{"formula": "Cd4Se3S", "sg": "P-43m, no. 215", "xc": "HSE06 hybrid DFT", "calculated energy gap [eV]": 1.64}
{"formula": "Hg3AsBr3", "sg": "Pnma, no. 62", "xc": "HSE06 hybrid DFT", "calculated energy gap [eV]": 1.64}
{"formula": "silver iodide (AgI)", "sg": "F-43m, no. 216", "xc": "HSE06 hybrid DFT", "calculated energy gap [eV]": 2.50, "experiment": "band gap 2.8 eV (zincblende)"}
{"formula": "Ag2SnSeS2", "sg": "Cmc21", "xc": "HSE06 hybrid DFT", "calculated energy gap [eV]": 1.04}
{"formula": "YIr2Si2", "sg": "I4/mmm", "xc": "r2SCAN meta-GGA", "calculated energy gap [eV]": 0.00, "experiment": "YIr2Si2 (P4/nmm): band gap 0 eV (a metal, no gap)"}
{"formula": "CuC2N2H10Cl4", "sg": "P21/c, no. 14", "xc": "HSE06 hybrid DFT", "calculated energy gap [eV]": 2.74}
{"formula": "Mn3Ba4O10", "sg": "Cmce, no. 64", "xc": "r²SCAN+U", "calculated energy gap [eV]": 2.45}
{"formula": "SnMgLi2S4", "sg": "I-4, no. 82", "xc": "TASK", "calculated energy gap [eV]": 3.77}
{"formula": "SnNa2As2S6", "sg": "P-3, no. 147", "xc": "HSE06 hybrid DFT", "calculated energy gap [eV]": 1.62}
{"formula": "MoGa2O6", "sg": "P42/mnm, no. 136", "xc": "r²SCAN+rVV10", "calculated energy gap [eV]": 1.00}
{"formula": "RbHSeO3", "sg": "P-1", "xc": "HSE06 hybrid DFT", "calculated energy gap [eV]": 5.80}
{"formula": "Ca2Ta2O7", "sg": "Cmcm", "xc": "HSE06 hybrid DFT", "calculated energy gap [eV]": 4.43}
{"formula": "beta-manganese sulfide", "sg": "F-43m, no. 216", "xc": "r²SCAN+rVV10", "calculated energy gap [eV]": 2.00}
{"formula": "ScBO3", "sg": "Cmcm", "xc": "HSE06 hybrid DFT", "calculated energy gap [eV]": 5.94}
{"formula": "zirconium pyrophosphate (ZrP2O7)", "sg": "Pnnm, no. 58", "xc": "evGW0", "calculated energy gap [eV]": 8.16}
{"formula": "In2AgSbTe2", "sg": "I-4m2, no. 119", "xc": "HSE06 hybrid DFT", "calculated energy gap [eV]": 0.50}